According to MS0, the (11-20) surface of RhAl3 (P63/mmc) (6.4 Å film) (remark: doubtful) has a work function of 4.53 eV.

According to SevenNet-l3i5 (machine-learned potential), tetragonal In<sub>5</sub>NiRh<sub>4</sub> (P4/mmm, tetragonal) has a volume per atom of 16.8 Å^3/atom.

At the DFT-LDA level, an aluminum dopant on a germanium site (AlGe) in orthorhombic Ga<sub>2</sub>Na<sub>2</sub>GeSe<sub>6</sub> (Fdd2, orthorhombic) (1 in every 4 substituted) (remark: doubtful: the moment doesn't fit the electron count, so bands are partly filled on this k-mesh) shows a theoretical largest gap near E<sub>F</sub> of 1.597 eV and a theoretical energy of the lowest unoccupied state relative to the highest occupied state of 0.000 eV.

At the HSE level, the (100) surface of monoclinic Ca<sub>8</sub>Sr<sub>4</sub>Ba (C2/m, monoclinic) (6.3 Å thick) shows a density of states within about 0.2 eV of the Fermi energy of 1.026 states/eV per atom.

According to r²SCAN, tetragonal Al<sub>2</sub>ZnW (I4/mmm, tetragonal) has a density of states within about 0.4 eV of the Fermi energy of 0.077 states/eV per atom.

According to PET-MAD-S 1.6 (machine-learned potential), ScTiPd3Au4 (Cm) has a volume per atom of 16.5 Å^3/atom.

At the DFT-LDA level, the (101) surface of tetragonal Tl<sub>2</sub>SeCl<sub>2</sub>Br<sub>4</sub> (I4/m, tetragonal) (5.8 Å thick) shows a theoretical minimum direct band gap of 1.898 eV.

According to GGA-PBEsol, monoclinic In<sub>2</sub>BaO<sub>4</sub> (P2<sub>1</sub>/m, monoclinic) has a volume per atom of 15.6 Å^3/atom. Experimentally, In2BaO4 (P21/c) has a volume of 14.68 Å³/atom (diffraction).

At the r²SCAN level, the (110) surface of orthorhombic IrMg<sub>2</sub>Ca (Cmcm, orthorhombic) (11.7 Å thick) shows a work function of 3.55 eV.

According to r²SCAN+rVV10, ZrSn2S4Se2 (C2/m) has a volume per atom of 24.3 Å^3/atom.

At the r²SCAN level, Ta substituting for Hf in β-HfMo2O8 (C2/c) (1 in 4) shows a cell parameter a of 11.45 Å, a unit-cell edge length b of 7.817 Å, a lattice parameter c of 7.416 Å, a doped-site bond distance d<sub>avg</sub>, averaged over the 8 nearest neighbours of 2.120 Å and a per-atom volume change ΔV/V<sub>0</sub> of -1.162 %.

At the r²SCAN+D3(BJ) level, PdAgBr6 (C2/m) shows a volume per atom of 28.5 Å^3/atom.

According to HSE, the (100) surface of tetragonal CuScMg<sub>2</sub> (I4/mmm, tetragonal) (4.5 Å thick) has a density of states within about 0.2 eV of the Fermi energy of 0.596 states/eV per atom.

At the PET-OMat-S (machine-learned potential) level, Pd5Au2Sb (I4/mmm) (remark: without LO-TO splitting) shows a highest optical phonon frequency at Γ of 190 cm-1.

At the DFT-LDA level, Hf substituting for Zr in Zr2Ir3PtSi4 (C222) (1 in 6) shows a density of states within about 0.4 eV of the Fermi energy of 0.388 states/eV per atom.

At the GGA-PBEsol level, monoclinic Fe<sub>2</sub>Rh<sub>2</sub>Ca<sub>2</sub>AsP<sub>3</sub> (C2, monoclinic) shows a ΔE<sub>f</sub> of -0.86 eV per atom.

At the r²SCAN level, the (11-20) surface of trigonal Cd<sub>3</sub>STe<sub>2</sub> (P3m1, trigonal) (11.1 Å thick) shows an electron affinity of 4.01 eV.

According to HSE12s, a (10-10)-oriented film of Au<sub>6</sub>Ca<sub>2</sub>Sb (about 11 Å thick, orientation given in the ordered crystal's axes, with copper in place of the outermost gold) has a density of states within about 0.2 eV of the Fermi energy of 0.330 states/eV per atom.

According to PET-OMAD-S (machine-learned potential), monoclinic WCaBaO<sub>3</sub>F<sub>4</sub> (Cc, monoclinic) has a volume per atom of 14.6 Å^3/atom.

At the GGA-PBEsol level, the (100) surface of orthorhombic Co<sub>3</sub>Mo (Pmmn, orthorhombic) (6.0 Å thick) shows a work function of 5.04 eV.

At the GGA-PBEsol level, the (100) surface of tetragonal NiIrSr<sub>2</sub>O<sub>6</sub> (I4/m, tetragonal) (5.5 Å thick) shows a surface formation energy of 1.04 J/m2.

According to mBEEF, tetragonal CdCaO<sub>2</sub> (P4/mmm, tetragonal) has a density of states within about 0.4 eV of the Fermi energy of 0.063 states/eV per atom.

According to GGA-PBEsol, a hafnium dopant on a niobium site (HfNb) in tetragonal Mo<sub>5</sub>Nb<sub>4</sub> (I4/mmm, tetragonal) (1 in every 12 substituted) has a ΔE<sub>sub</sub> of 0.24 eV.

At the MN15-L level, a gold dopant on a platinum site (AuPt) in tetragonal PtBaSi<sub>3</sub> (I4mm, tetragonal) (1 in every 5 substituted) shows a density of states within about 0.4 eV of the Fermi energy of 0.312 states/eV per atom.

According to r²SCAN+rVV10, a chromium dopant on a niobium site (CrNb) in tetragonal Mo<sub>3</sub>Nb<sub>2</sub>Ti (P4/mmm, tetragonal) (1 in every 8 substituted) has a ΔE<sub>sub</sub> of 0.83 eV.

At the PET-OMat-S (machine-learned potential) level, the (110) surface of tetragonal Pd<sub>2</sub>RuHf<sub>3</sub> (P4/mmm, tetragonal) (6.8 Å thick) shows a surface formation energy of 1.48 J/m2.

At the PBEsol+DMFT level, triclinic Pd<sub>2</sub>CoGe<sub>7</sub>Sb (P1, triclinic) shows a largest persistent d-electron local moment in the paramagnet of 0.037 μB, a largest instantaneous d-shell magnetic moment of 1.318 μB and an effective mass enhancement of 1.048.

According to HSE, the (100) surface of monoclinic Al<sub>6</sub>P<sub>5</sub>Sb (C2, monoclinic) (11.8 Å thick) has a mean nearest-neighbor separation of 2.370 Å, a film thickness (nucleus to nucleus) of 10.23 Å and a separation of the closest pair of atoms of 2.327 Å.

According to HSE, neutral antisite copper on the palladium sublattice (CuPd) (site 2 of 5) in tetragonal Sn<sub>3</sub>CuPd<sub>12</sub> (P4/mmm, tetragonal) (32-atom cell, chemical potentials of the pure elements) (remark: doubtful: it includes the strain energy of another functional's geometry) has an energy of formation of 0.32 eV.

At the GGA-PBEsol level, a neutral F interstitial in HgZnSe2 (Pmn21) (32-atom cell) shows a maximum host-atom displacement Δr<sub>max</sub> of 0.308 Å.

According to PET-OMat-S (machine-learned potential), a cerium dopant on a barium site (CeBa) in orthorhombic CuBa<sub>2</sub>O<sub>3</sub> (Immm, orthorhombic) (1 in every 10 substituted) has a ΔE<sub>sub</sub> of -2.61 eV.

According to HSE, the (110) surface of tetragonal ordered LaP<sub>0.5</sub>As<sub>0.5</sub> (P4/mmm, tetragonal) (9.1 Å thick) (remark: doubtful: this k-mesh is coarse for a metal) has an IP of 3.92 eV.